Calculated properties

Compound & Space group & System & Theory & Remark & Result & observed \\
\hline
SiSbSe3 & R-3 & - & PBEsol+D3 & - & calculated lowest direct bandgap 0.550 eV & - \\
Bi2Sb4Se3Te6 & Cm & sheet, 2 layers & HSE12s & - & calculated lowest direct bandgap 0.806 eV; mh* (harmonic average over directions) 0.501 m₀ & - \\
RbHg2InTe4 & I222 & (010) surface, 4.4 Å film & HISS+SOC & - & calculated lowest direct bandgap 3.038 eV & - \\
lead selenide(10-10) & P6₃/mmc, No. 194 & 7.3 Å thick layer & HSE06 & - & calculated lowest direct bandgap 1.069 eV & bulk PbSe (rocksalt, Fm-3m): smallest direct gap = 0.29 eV (300 K) \\
GaAgP₂Se₆ & P-31c, No. 163 & 2D form, layer number N = 1 & HSE12 & - & calculated lowest direct bandgap 2.326 eV & bulk GaAgP2Se6 (α, orthorhombic, Pbca): band gap = 2.6 eV \\
IrNaS₂(10-10) & P-3m1, No. 164 & 9.4 Å thick layer & SCAN & - & calculated lowest direct bandgap 0.254 eV & - \\
BaAs2Te2Se6 & P-1 & - & HSEsol & - & calculated lowest direct bandgap 1.442 eV & - \\
La₄Br₅Cl(010) & C2/m, No. 12 & 4.0 Å thick layer & WC & - & calculated lowest direct bandgap 0.517 eV & - \\
In₅As₂Sb₃(100) & Imm2, No. 44 & 9.0 Å thick layer & PBEsol & - & calculated lowest direct bandgap 0.807 eV & bulk InAs0.4Sb0.6 (alloy, F-43m): optical gap = 0.1 eV (298 K, approximate composition of gap minimum; may be raised by Moss-Burstein shift, optical absorption) \\
SiN₂(110) & Pa-3, No. 205 & 6.3 Å thick layer & WC & - & calculated lowest direct bandgap 0.783 eV & - \\
AlIn₄PAs₄(100) & I-4m2, No. 119 & 4.2 Å thick layer & HSE06 & - & calculated lowest direct bandgap 2.284 eV & - \\
SnAgCl₃(0001) & R-3, No. 148 & 12.0 Å thick layer & HSE12s & - & calculated lowest direct bandgap 4.045 eV & - \\
CdPb₄S₅(100) & Immm, No. 71 & 4.1 Å thick layer & rev-vdW-DF2 & doubtful: the cells may differ in a second way, such as a distortion that only some of them made, so their differences needn't come from the stated change & calculated lowest direct bandgap 1.629 eV & - \\
Hg₂MgSSe₂(010) & Cmc2₁, No. 36 & 7.3 Å thick layer & HSE06 & - & calculated lowest direct bandgap 2.041 eV & - \\
Rb₄SSe(11-20) & R-3m, No. 166 & 5.5 Å thick layer & PBEsol & - & calculated lowest direct bandgap 1.698 eV & - \\
AlCuSSe(010) & Cc, No. 9 & 15.3 Å thick layer & MS2 & - & calculated lowest direct bandgap 1.950 eV & - \\
PbK₂SeTe(010) & P2₁/m, No. 11 & 6.8 Å thick layer & HSEsol & - & calculated lowest direct bandgap 2.517 eV & - \\
InBi₂S₄I & C2/m, No. 12 & - & HSE06 & - & calculated lowest direct bandgap 2.117 eV & - \\
CuMgAs(11-20) & P3m1, No. 156 & 8.2 Å thick layer & HSE06 & - & calculated lowest direct bandgap 0.696 eV & - \\
Pb₂Tl₂Se₃ & C2/m, No. 12 & - & HISS & - & calculated lowest direct bandgap 1.346 eV & - \\
CdO & Pm-3n & (111) surface, 3.6 Å film & HSE06 & - & calculated lowest direct bandgap 3.083 eV & bulk CdO (Fm-3m): smallest direct gap = 2.3 eV (approximate) \\
silver gallium sulfide(010) & Pna2₁, No. 33 & 11.9 Å thick layer & HSE06 & - & calculated lowest direct bandgap 2.715 eV & AgGaS2 (Pna21): band gap = 2.7 eV (nanostructure, 295 K, optical absorption) \\
InTl₄Br₅(100) & I4/m, No. 87 & 15.5 Å thick layer & HSE12s+SOC & - & calculated lowest direct bandgap 2.440 eV & - \\
InSb₅Te₉ & Cm, No. 8 & 2D form, 2-layer slab & HSE06+D3 & - & calculated lowest direct bandgap 0.787 eV & - \\
KInSbH & R3m & (11-20) surface, 11.3 Å film & LDA & - & calculated lowest direct bandgap 1.170 eV & - \\
hexagonal barium bromide & - & - & GW (G₀W₀@r2SCAN) & - & calculated lowest direct bandgap 5.820 eV & - \\
PbAgLa(11-20) & P6₃mc, No. 186 & 4.9 Å thick layer & r2SCAN+SOC & doubtful: the gap is so narrow that the bands may be crossed or inverted & calculated lowest direct bandgap 0.362 eV & - \\
Na₃Sr₂CaSb₂Bi(010) & Amm2, No. 38 & 7.0 Å thick layer & HSE06 & - & calculated lowest direct bandgap 0.648 eV & - \\
LaBaS₂F(100) & P4/nmm, No. 129 & 8.3 Å thick layer & HSE06 & - & calculated lowest direct bandgap 2.483 eV & - \\
AuSc₃O₆(100) & P-1, No. 2 & 9.6 Å thick layer & N12-SX & - & calculated lowest direct bandgap 3.969 eV & - \\
lead metastannate(11-20) & R-3, No. 148 & 8.2 Å thick layer & HSE12s+SOC & - & calculated lowest direct bandgap 3.902 eV & bulk PbSnO3 (Fd-3m): band gap = 2.8 eV (powder, UV-vis diffuse reflectance) \\
CsIBr2 & R-3m & (11-20) surface, 9.6 Å film & vdW-DF3-opt1 & - & calculated lowest direct bandgap 1.681 eV & - \\